| Formula | Space group | System | Functional | Calculated minimum direct band gap [eV] | measured |
|---|---|---|---|---|---|
| 8H-SZn | - | biaxially strained by +0.5% in the (10-10) plane | PBEsol | 2.047 | unstrained SZn (8H, P63mc): band gap 3.83 eV |
| t-O<sub>2</sub>Zr | - | biaxially strained by +3.6% in the (001) plane | TPSS | 3.641 | O2Zr (tetragonal, P42/nmc): smallest direct gap 5.87 eV (film, nanostructure, 5 nm layers in Al2O3 nanolaminate, Al2O3 absorption subtracted, optical transmission and reflection) |
| O<sub>2</sub>SeSr<sub>3</sub> | P-3m1 | - | WC | 1.840 | - |
| CaMg<sub>2</sub>Sb<sub>2</sub> | P-3m1 | uniaxial [11-20] strain of +0.5% | PBE | 1.342 | - |
| Br<sub>2</sub>ClGe<sub>3</sub>I<sub>6</sub>Rb<sub>3</sub> | Cm | biaxially strained by -1.5% in the (001) plane | PBE | 0.442 | - |
| rutile (O<sub>2</sub>Ti) | - | biaxially strained by -1% in the (001) plane | HSE06 | 3.406 | unstrained O2Ti (rutile, P42/mnm): smallest direct gap 3.2 eV |
| Ga<sub>5</sub>InN<sub>6</sub> | P3m1 | biaxially strained by +1% in the (0001) plane | HSE06@PBE | 1.950 | - |
| InS | Pnnm | biaxially strained by +3.6% in the (100) plane | PBE0 | 2.658 | unstrained InS (Pnnm): smallest direct gap 2.45 eV (single crystal, 290 K, electroreflectance) |
| marcasite-type FeSe2 | Pnnm | +2% biaxial strain in the (010) plane | PBEsol | 0.689 | - |
| ordered Mg<sub>0.5</sub>Zn<sub>0.5</sub>O | P3m1 | biaxially strained by -2% in the (10-10) plane | HSE06@PBE | 3.472 | Mg0.5Zn0.5O (alloy, P63mc): band gap 4.5 eV (film) |
| NaLiTaNbO6 | C2 | +1% biaxial strain in the (100) plane | PBEsol | 3.913 | - |
| wurtzite AlSb | P63mc | +2% biaxial strain in the (10-10) plane | GW (G₀W₀@PBE) | 1.367 | unstrained AlSb (zincblende, F-43m): smallest direct gap 2.3 eV (295 K, critical point E0, electroreflectance) |